crystal & space group & case & method & remark & result & measured \\
\hline
Si$_{2}$O$_{3}$S$_{2}$ & C2/c, no. 15 & - & DFT-HSE06 & - & calculated smallest direct gap 3.12 eV & - \\
SnTa$_{2}$O$_{6}$ & P2$_{1}$/m, no. 11 & - & DFT-r2SCAN & - & calculated density 7.05 g/cm³; energy above the convex hull of competing phases 79 meV atom⁻¹; cohesive energy per atom 6.69 eV per atom & - \\
Zr$_{2}$Ti$_{3}$Si$_{4}$ & Pnma, no. 62 & - & DFT-r2SCAN & - & calculated density 4.99 g/cm³; energy above the convex hull of competing phases 5 meV atom⁻¹; cohesive energy per atom 5.86 eV per atom; density of states at the Fermi level 0.50 per eV per atom & - \\
ZrIrSi & Pnma, no. 62 & - & DFT-r2SCAN & - & shear modulus of elasticity 120 GPa; tensile modulus 304 GPa & - \\
HfTi$_{3}$N$_{4}$ & P6$_{3}$/mmc, no. 194 & - & DFT-r2SCAN & - & calculated density 7.80 g/cm³; energy above the convex hull of competing phases 63 meV atom⁻¹; cohesive energy per atom 6.82 eV per atom; density of states at the Fermi level 0.35 per eV per atom & - \\
CuZnSc$_{2}$AlO$_{6}$ & P2/m, no. 10 & - & DFT-HSE06 & - & calculated smallest direct gap 3.70 eV & - \\
Ca$_{3}$Cd$_{2}$As$_{2}$Se$_{2}$ & R-3m, no. 166 & - & r2SCAN+rVV10 & - & calculated smallest direct gap 1.68 eV & - \\
Fe2Mo3O12 & P-1 & - & r2SCAN+U+rVV10 & - & formation energy per atom -1.80 eV per atom & Fe2Mo3O12 (P21/c): formation enthalpy = -702 kcal/mol (298 K) \\
Sc$_{28}$InAs$_{24}$Te$_{8}$ (0001) & P-3m1, no. 164 & - & r2SCAN+rVV10 & - & surface energy 0.36 J/m2 & - \\
Sc10GeN9 & P4mm & (001) surface & DFT-r2SCAN & - & surface energy 0.74 J/m2 & - \\
CsPa3O2N4 & P-3m1 & - & DFT-r2SCAN & - & calculated density 9.52 g/cm³; energy above the convex hull of competing phases 24 meV atom⁻¹; cohesive energy per atom 6.78 eV per atom & - \\
BaIr$_{2}$P$_{2}$ & P3$_{2}$21, no. 154 & - & DFT-r2SCAN & - & volume per atom 19.6 Å3/atom & BaIr2P2 (I4/mmm): volume = 19.58 Å³/atom (diffraction) \\
Y$_{2}$NiSn$_{6}$ & Cmmm, no. 65 & - & DFT-r2SCAN & - & total magnetic moment per atom 0.00 μB/atom & - \\
HgCd3Ta4O14 & Pmna & - & DFT-HSE06 & - & volume per atom 12.8 Å3/atom & - \\
Ag$_{8}$In$_{8}$SbTe$_{7}$S$_{7}$At & P1, no. 1 & - & HSEsol & - & volume per atom 28.9 Å3/atom & - \\
Li$_{11}$Mg$_{2}$Ga$_{5}$Al$_{6}$O$_{24}$ & P1, no. 1 & - & DFT-r2SCAN & - & total magnetic moment per atom 0.00 μB/atom & - \\
(SF$_{6}$)(F$_{2}$) & P-1, no. 2 & (01-1) surface & r2SCAN+rVV10 & - & surface energy 0.08 J/m2 & - \\
TcSnBi$_{14}$As$_{8}$S$_{12}$ & P3m1 & - & DFT-r2SCAN & - & volume per atom 26.8 Å3/atom & - \\
Ti$_{2}$Fe$_{4}$SnSi & P4/mmm, no. 123 & - & DFT-r2SCAN & - & largest site-resolved magnetic moment 0.07 μ_B; magnetization 0.00 T & - \\
Sc2B3C & Cmcm & (131) surface & DFT-r2SCAN & - & vacuum work function 3.79 eV & - \\
NbReSi (11-21) & P-62m, no. 189 & - & RPBE & - & RPBE ΔE$_{ads}$(*C) 1.08 eV; RPBE ΔE$_{ads}$(*O) -1.18 eV; RPBE adsorption energy difference E$_{ads}$(C) − E$_{ads}$(O) 2.26 eV & - \\
Na$_{2}$Zn$_{3}$O$_{2}$Se$_{2}$ & C2/c, no. 15 & - & DFT-r2SCAN & - & total magnetic moment per atom 0.00 μB/atom & - \\
Mg$_{3}$CdO$_{4}$ & Cmmm, no. 65 & - & DFT-r2SCAN & - & volume per atom 10.3 Å3/atom & - \\
GdIn$_{7}$Se$_{20}$ (20-1) & P2$_{1}$, no. 4 & - & r2SCAN+rVV10 & - & surface energy 0.14 J/m2 & - \\
CaTiTeO6 & P312 & - & r2SCAN+rVV10 & - & total magnetic moment per atom 0.00 μB/atom & - \\
BiInF$_{8}$ & P-1, no. 2 & - & HSE06+D3 & - & calculated energy gap 3.68 eV & - \\
Ta$_{7}$Nb$_{12}$N$_{20}$ & P6$_{3}$/mmc, no. 194 & - & DFT-r2SCAN & - & calculated energy gap 0.00 eV & - \\
Er1 Nb1 O6 Sr2 & No. 12 & - & DFT-r2SCAN & - & formation energy per atom -3.42 eV per atom & - \\
LiGeO$_{2}$F & Pm, no. 6 & - & r2SCAN+rVV10 & - & formation energy per atom -2.37 eV per atom & - \\
Y$_{2}$Pd$_{2}$O$_{7}$ & Fd-3m, no. 227 & Y-site Ca & r2SCAN+rVV10, against HSE06's band edges & - & acceptor transition level of the dopant relative to the valence-band maximum 0.31 eV; distance of the deepest charge transition level from the closer band edge 0.31 eV & - \\
Hf$_{2}$NbMo$_{2}$C$_{4}$H (010) & C2/m, no. 12 & - & DFT-r2SCAN & on (010), N next to Hf, H to Mo & NH$_{3}$ dissociated-state energy with the fragments next to each other (r2SCAN meta-GGA) -0.62 eV & - \\
NaLi$_{10}$Ca$_{4}$NbSi$_{4}$S$_{20}$ & I-42m, no. 121 & - & r2SCAN+rVV10 & - & volume per atom 19.6 Å3/atom & - \\